Compound & Space group & System & Theory & Remark & Result & experimental value \\
\hline
NbW2Mo & Pmmm & - & DFT (PBEsol) & - & formation energy -0.08 eV per atom & - \\
WS2 & P63/mmc & +2% biaxial strain in the (0001) plane, other dimensions held & DFT-LDA & without LO-TO splitting & highest zone-center phonon 433 cm⁻¹ & unstrained WS2 (P63/mmc): highest zone-centre phonon = 438.3 cm⁻¹ (powder, 300 K, infrared reflectance) \\